Computed values

When a (010)-oriented Ni3Sb2As2 surface (P21/c) (9.5 Å thick layer) is calculated with DFT (PBEsol), the electronic DOS in a window of about ±0.2 eV centered on the Fermi energy is 0.559 states/eV per atom.
We ran HSE06 hybrid DFT on Zn3SiGe2P6 (C2) and found that its density is 3.897 g/cm3, its nearest-neighbor distance averaged over all atoms is 2.318 Å, its a is 12.26 Å, its unit-cell parameter b is 5.348 Å, its lattice constant c is 7.683 Å and its angle β between the conventional lattice vectors a and c is 110.0 degrees.
When a (11-20) surface slab of BaSrCuGe (approximately 9 Å thick, indexed in the unit cell of the ordered structure) is calculated with r2SCAN meta-GGA, the WF is 2.58 eV.
When PdCuIn4 (I422) is calculated with EV93 (remark: doubtful), the electronic DOS in a window of about ±0.2 eV centered on the Fermi energy is 0.382 states/eV per atom.
We ran SevenNet-l3i5 (machine-learned potential) on CaMgZn2Al (I-4m2) and found that its lowest ω_opt(Γ) (< 0 if imaginary) is 91.14 cm⁻¹.
When the (110) surface of Sc3Cu2 (P4/mmm) (9.1 Å film) is calculated with HSE06 hybrid DFT (remark: doubtful: it includes the strain energy of another functional's geometry), the γ_surf is 1.27 J/m².
We ran DFT-LDA on a (001) surface slab of Pd2Al (t ≈ 15 Å, outermost Pd atoms replaced with Ag) (remark: doubtful) and found that its WF is 4.77 eV.
When ordered W0.75Mo0.25Ge0.5Si1.5 (Pm) is calculated with r2SCAN meta-GGA, the a is 4.564 Å, the unit-cell parameter b is 4.584 Å and the lattice constant c is 7.933 Å.
When a (010)-oriented PdNiAu2Sn6 surface (P21/c) (6.4 Å thick layer) is calculated with HSE06 hybrid DFT, the calculated energy gap is 0.00 eV.
We ran SG4 on TiNb2Si3Ge3 (C2) and found that its formation energy is -0.64 eV/atom.
When a (100) surface slab of AgIn (approximately 13 Å thick, indexed in the unit cell of the ordered structure) is calculated with DFT-LDA, the calculated energy gap is 0.00 eV.
When a (100)-oriented Ga5N2P2As surface (Imm2) (5.5 Å thick layer) is calculated with r2SCAN+SOC (remark: doubtful: it includes the strain energy of another functional's geometry), the γ_surf is 1.02 J/m².
We ran HSE06 hybrid DFT on a (110)-oriented ordered Rb0.5K0.5Cl surface (Fm-3m) (5.4 Å thick layer) and found that its electron affinity is 1.07 eV.
We ran DFT (PBEsol) on TiCu3 (Pm-3m) and found that its net magnetic moment μ is 0.22 μB per atom.
As measured, Zr3N4 (cubic (c-Zr3N4), I-43d) has a band gap of 1.6 eV. When Zr3N4 (zirconium(IV) nitride) (R-3m) is calculated with HLE16, the calculated energy gap is 1.30 eV.
We ran MACE-MPA-0 (machine-learned potential) on a (110)-oriented TiIr4Al5 surface (P4/mmm) (4.2 Å thick layer) and found that its γ_surf is 1.95 J/m².
When the (100) surface of LaPtAuAl2 (P4/nmm) (6.6 Å film) is calculated with r2SCAN meta-GGA, the WF is 3.79 eV.
When V12Ga2NiPd (Fm-3) is calculated with DFT (PBEsol), the calculated energy gap is 0.00 eV.
We ran r2SCAN meta-GGA on the (010) surface of In2B2PAs3 (Cm) (3.7 Å film) and found that its electron affinity is 4.00 eV.
We ran r2SCAN+D3(BJ) on V2S (P4/nmm) and found that its electronic DOS in a window of about ±0.4 eV centered on the Fermi energy is 0.674 states/eV per atom.
We ran r2SCAN meta-GGA on double perovskite NaBa2O6I and found that its calculated energy gap is 2.19 eV.
Experimentally, VRh (P4/mmm) has a volume of 13.58 Å³/atom (diffraction). We ran DFT (PBEsol) on VRh (Cmmm) and found that its cell volume per atom is 13.2 Å³/atom.
When a (110)-oriented Hf4ZrC2N3 surface (I4mm) (9.1 Å thick layer) is calculated with DFT (PBEsol), the WF is 2.72 eV.
We ran DFT (PBEsol) on a substitutional indium impurity at the gallium site (site 2 of 2) in Ti12ZnGa3 (P4/mmm) (1 out of 6) and found that its energy of substitution is 0.88 eV.
When a neutral vacancy on the tin sublattice (next to 2 Ca, 2 Mg and 8 Sn) in CaMgSn6 (P4/mmm) (supercell of 32 atoms) is calculated with r2SCAN meta-GGA, the mean outward NN displacement Δr around the defect is -0.047 Å and the maximum change in position of a host atom is 0.151 Å.
When the (110) surface of Ta2SnO6 (C2/m) (7.1 Å film) is calculated with r2SCAN+rVV10, the VBM depth below vacuum is 5.99 eV.
We ran r2SCAN+D3(BJ) on WMo2SSe5 (Cm) and found that its formation energy is -0.76 eV/atom.
When a (101) film of Sc2Sb (about 7 Å thick, with Y for the outermost Sc) is calculated with v2-sregTM, the WF is 3.19 eV.
When PdAuIn4 (P4/mmm) is calculated with DFT (PBEsol), the formation energy is -0.34 eV/atom.
We ran HSE12 on Ta3V3RhNi (R3) and found that its electronic DOS in a window of about ±0.4 eV centered on the Fermi energy is 0.545 states/eV per atom and its excess enthalpy over a mechanical mixture of Pm-3 V6RhNi and Pm-3 Ta6RhNi is 14.16 meV atom⁻¹.
We ran HSE06 hybrid DFT on GeSeO (P31) (remark: doubtful: two programs disagree under PBEsol) and found that its average distance d_avg from O to the 2 nearest atoms is 1.768 Å.
We ran DFT (PBEsol) on a substitutional rhodium impurity at the cobalt site in ScHfRuCo (F-43m) (1 out of 8) and found that its electronic DOS in a window of about ±0.4 eV centered on the Fermi energy is 0.456 states/eV per atom, its spin polarisation in the vicinity of the Fermi level is 8.38 %, its net spin magnetization integrated over the cell is 1.046 μB and its maximum atom-resolved spin moment is 0.234 μB.